HK2NbO4 (space group Cm); DFT-r2SCAN (remark: without LO-TO splitting); ω_max(Γ): 3771 1/cm
Tl5Se3 (space group I4/m); DFT-r2SCAN; crystal density: 8.83 g/cm^3; signed distance to the hull of all other phases (positive above): 18 meV/atom; E_coh: 2.67 eV per atom; total DOS at the Fermi energy: 0.07 per eV per atom [experimental value: Tl5Se3 (Cr5B3 type, P4/n): density 9.26 g/cm³ (diffraction)]
LiNbWO6 (space group R3); DFT-HSE06; calculated lowest direct bandgap: 4.54 eV; crystal density: 5.99 g/cm^3; signed distance to the hull of all other phases (positive above): 26 meV/atom
NaScTe3Zn (space group Cmcm); r2SCAN+rVV10; crystal density: 5.10 g/cm^3; signed distance to the hull of all other phases (positive above): 54 meV/atom; E_coh: 3.49 eV per atom
HgO (space group P63mc); optB86b-vdW; enthalpy of formation: -0.25 eV per atom [experimental value: HgO (red, orthorhombic, Pnma): formation enthalpy -90.71 kJ/mol (298.15 K)]
AlBiO6W (space group P3); r2SCAN+D4; magnetic moment: 0.00 μ_B/atom
I2PSbZn4 (space group I-4), gap: G0W0, wavelength: 1550, thickness: 500; G₀W₀@r2SCAN; calculated Eg (G0W0, target gap for shifting the spectrum): 2.62 eV
InNa2Pt (space group F-43m); DFT-PBE; crystal density: 7.25 g/cm^3; signed distance to the hull of all other phases (positive above): 13 meV/atom; E_coh: 2.74 eV per atom; total DOS at the Fermi energy: 0.44 per eV per atom
C2HoLiO6 (space group R-3); DFT-r2SCAN (remark: 4f levels left out); calculated lowest direct bandgap: 5.60 eV
BaH2I2S (space group Pnma), window: 120 400; DFT-r2SCAN; wavenumber of the most intense Raman band in the 120–400 cm⁻¹ region: 218 1/cm; dS/dΩ of the strongest Raman line within 120–400 cm⁻¹: 306.6 10⁻⁹ per cm and steradian; total Raman efficiency S_tot in the 120–400 cm⁻¹ window without LO lines: 493.3 10⁻⁹ per cm and steradian; area of the dominant Raman band in the 120–400 cm⁻¹ window normalised to the whole-spectrum area: 18 %; maximum phonon frequency ω_max at the Gamma point (no NAC): 2656 1/cm
La3Cd5In (space group P-62m); DFT-PBEsol; mean atomic volume: 25.7 Å3/atom
MgPTc (space group P4/nmm); a learned potential, quasi-harmonic to first order, on a structure that the potential relaxed and DFT didn't; axial thermal expansivity (1/c)(dc/dT) at 300 K from an ML potential: 13.9 ppm/K
AsNaS2 (space group C2/c); DFT-PBEsol; mean atomic volume: 21.8 Å3/atom [experimental value: AsNaS2 (P21/c): volume 23.00 Å³/atom (diffraction)]
Ba6CdNb2O18Sn3 (space group I4mm); DFT-r2SCAN; electron effective mass in the lightest direction: 0.42 m0; maximum directional electron effective mass: 0.70 m0; conduction-band density of states effective mass: 0.48 m0; splitting between the lowest and next conduction bands at the conduction band minimum: 0.28 eV; minimum CB to CB+1 separation ΔE_min around the CBM: 0.18 eV; absolute CBM offset between spin channels: 0.00 eV
CaGe2Ni2 (space group I4/mmm); DFT-r2SCAN; spectral reflectance at 633 nm: 44 %
PbWO4 (space group I41/amd); DFT-HSE06; calculated lowest direct bandgap: 4.78 eV [experimental value: PbWO4 (scheelite, I41/a): band gap 3.9 eV]
HoO6TaTi (space group Pna21); DFT-r2SCAN; shear elastic modulus: 102 GPa; E-modulus: 261 GPa
Cl2Hg3Se2 (space group I213); DFT-r2SCAN; ion-clamped dielectric constant: 5.32; wavenumber of the lowest optical phonon at the Γ point: 21 1/cm; highest optical phonon frequency for q → 0 including the nonanalytic term: 222 1/cm; mean polar phonon frequency: 45 1/cm
Al3Li12Sn2Zn3 (space group R3m); r2SCAN, from the optical spectrum; Drude plasma frequency: 5.14 eV
LiInHfBr6 (space group R3); DFT-r2SCAN; magnetic moment: 0.00 μ_B/atom
stannite CdCu2SiTe4; r2SCAN+rVV10; enthalpy of formation: -0.20 eV per atom
rubidium monophosphide (space group P212121); DFT-r2SCAN; enthalpy of formation: -0.52 eV per atom
F4K3Na (space group R-3m); DFT-r2SCAN; crystal density: 2.63 g/cm^3; signed distance to the hull of all other phases (positive above): 56 meV/atom; E_coh: 3.77 eV per atom
MoO3·2H2O (space group P21); r2SCAN+rVV10; mean atomic volume: 9.3 Å3/atom